Calculated properties

Crystal  Symmetry  System  Theory  Remark  Result  observed
trigonal InAl₅As₆  #156  sheared by +1.2% between the [11̄00] and [112̄0] axes  PBEsol  -  calculated band gap 0.83 eV  -
Sc2InGa2N5  R-3m  -  PET-OMat-S (machine-learned potential)  -  volume 11.1 Å³/atom  -
BaVSe3  P63/mmc  spins alternating (0001) planes  WC  doubtful: it includes the strain energy of another functional's geometry  energy relative to the ferromagnetic start 50.12 meV per V atom  -
rhombohedral SbScSe₂Te  #160  -  r2SCAN+D3(BJ)-ATM  doubtful: it includes the strain energy of another functional's geometry  energy of formation -0.92 eV/atom  -
monoclinic ordered Zr₀.₂₅Hf₀.₇₅Si₀.₅Ge₀.₅  #6  -  PBE  doubtful: it includes the strain energy of another functional's geometry  energy of formation -0.74 eV/atom  -
tetragonal Pb₂CuWO₆  #87  -  PBEsol  -  volume 12.6 Å³/atom  -
rhombohedral CrNiC₂O₆  #148  -  PET-OMat-S (machine-learned potential)  -  volume 9.9 Å³/atom  -
tetragonal LaSF  #129  -  HSE06  -  calculated band gap 2.32 eV  band gap 2.8 eV (optical absorption edge)
orthorhombic W₂CoPt  #25  -  r2SCAN  -  longest distance from Co to its first shell of neighbours 2.812 Å  -
hexagonal HgS  #186  -  r2SCAN  -  volume 26.2 Å³/atom  HgS (F-43m): volume 25.05 Å³/atom (diffraction)
hexagonal Hf₉Mn₄B  #194  -  PBE  -  net moment 0.07 μB/atom  -
Cu2InAlO4  P-3m1  -  vdW-DF-C09  doubtful: it includes the strain energy of another functional's geometry  energy of formation -1.63 eV/atom  -
trigonal Sc₃Ga₅BAl₃N₁₂  #157  -  PBE0  -  calculated smallest direct gap 4.252 eV  -
TiB  Pnma  +1% biaxial strain in the (001) plane  PBE+rVV10L  -  density of states within about 0.2 eV of the Fermi level 0.493 states/eV per atom  -
rhombohedral Lu₂Te₃  #167  -  r2SCAN  -  mean electron mass 0.50 m_e  -
tetragonal CoFe₃  #123  (001) in-plane biaxial strain of +0.75%  PBE  -  calculated band gap 0.00 eV  -
monoclinic MnPS₃  #12  -  optB88-vdW  not the ground state  net moment 1.00 μB/atom  -
W3MoS4Te4  Pm  -  PBE+D3(BJ)  -  energy of formation -0.46 eV/atom  -
trigonal TiYO₃  #156  5 GPa  PBE  -  volume 11.7 Å³/atom  TiYO3 (Pnma) at ambient pressure: volume 11.47 Å³/atom (127 K, diffraction)
orthorhombic ScCuOS  #25  -  PBE  -  bulk modulus 90 GPa  -
trigonal Ga₃Al₃As₅Sb  #156  (0001) biaxial strain, ε_∥ = +2%, ε_⊥ = 0  PET-OMat-S (machine-learned potential)  -  lowest optical phonon at the zone centre (negative if imaginary) 37.53 cm⁻¹  -
P4S5  P21/m  +1.5% uniaxial strain along [001]  rev-vdW-DF2  -  volume 22.6 Å³/atom  unstrained P4S5 (P21/m): volume 23.20 Å³/atom (diffraction)
monoclinic GeCO₄  #5  5 GPa  PBE  -  volume 12.5 Å³/atom  -
WMoS4  P-6m2  at 1.5 GPa  PBE+D3(BJ)  -  lattice constant a 3.138 Å; lattice constant c 11.89 Å; density 6.683 g/cm³; mean distance to the nearest neighbour 2.398 Å; shortest distance from Mo to its first shell of neighbours 2.394 Å; longest distance from Mo to its first shell of neighbours 2.394 Å  -
8H-ZnS  -  (0001) in-plane biaxial strain of -1%  PBE  -  strain normal to the (0001) plane 0.606 %  -
PbZnSe2  P-6m2  at 1.5 GPa  rev-vdW-DF2  -  change in volume -6.078 %  -
cubic Cu₂O  #224  (001) in-plane biaxial strain of +2.4%  MACE-MPA-0 (machine-learned potential)  -  volume 13.3 Å³/atom  unstrained Cu2O (Pn-3m): volume 12.97 Å³/atom (diffraction)
trigonal HfTe₂  #164  uniaxial [0001] strain of -1.2%  r2SCAN  -  calculated band gap 0.00 eV  -
orthorhombic ordered Sn₀.₅Ge₀.₅Se₀.₅Te₀.₅  #25  (001) in-plane biaxial strain of +1.5%  LDA  -  energy relative to the unstrained cell 4.027 meV/atom; mean in-plane stress, positive in tension 1.565 GPa  -
monoclinic MnI₂  #12  +1.6% [010] uniaxial strain, lateral dimensions fixed  LDA  doubtful  mean electron mass 1.15 m_e  -
SnGeSb4Te8  Cm  -  revTPSS  doubtful: it includes the strain energy of another functional's geometry  energy of formation -0.07 eV/atom  -
cubic Mg₇Gd₆Cu₁₆  #225  -  PBE+U  -  lattice constant a 12.80 Å  -